Calculated properties

[HSE06] HfMoSe4, sheet, on the lattice of VMoSe4: calculated band-gap energy = 0.00 eV
[PBE] Pd₄SiGe₃ (No. 6): ΔH_f = -0.47 eV/atom
[PW91] Mn₆ZnSnC₂ (No. 123), uniaxial strain ε = +3.6% along [100]: total magnetic moment per atom = 0.85 μB per atom [observed: unstrained MnSn0.166667Zn0.166667C0.333333 (alloy, Pm-3m): saturation moment per atom 0.192 μB (1.8 K, isothermal magnetization M(H))]
[MACE-MPA-0 (machine-learned potential)] In₂GaSb₃ (No. 44): lowest zone-center optical phonon frequency (negative if imaginary) = 48.66 cm^-1
[PBE] Ca₂PbF₆ (No. 164), (11-20)-plane biaxial strain: +0.5%: strain-induced change in total energy = 0.237 meV atom⁻¹, average in-plane normal stress (+ tensile, − compressive) = 0.517 GPa
[PBE] Ca₂CoGe₃ (No. 191): maximum site-projected spin moment = 1.450 μ_B
[PBE] HfN (No. 225), lattice parameters set to TiN values: electronic density of states near the Fermi level (within about 0.2 eV) = 0.251 states/eV per atom, Fermi-surface average of v_F = 12.54 10⁵ m/s
[PBEsol] NaLi₂Sc₃N₃Cl₃ (No. 8), (010)-plane biaxial strain: -1.2%: strain-induced change in total energy = 1.825 meV atom⁻¹, average in-plane normal stress (+ tensile, − compressive) = -1.700 GPa
[r2SCAN] Ba₂NiAl₃O₈ (No. 4): total magnetic moment per atom = 0.21 μB per atom
[PBE+U] MnNiGeO₄ (No. 74): V/N = 11.2 Å³/atom
[r2SCAN] vacancy-ordered double perovskite Rb2WCl6 (Fm-3m), -3% biaxial strain in the (111) plane: electronic density of states near the Fermi level (within about 0.2 eV) = 1.106 states/eV per atom
[RPBE] A15 Nb₃Ge (No. 223), (110)-plane biaxial strain: -1%: electronic density of states near the Fermi level (within about 0.2 eV) = 1.302 states/eV per atom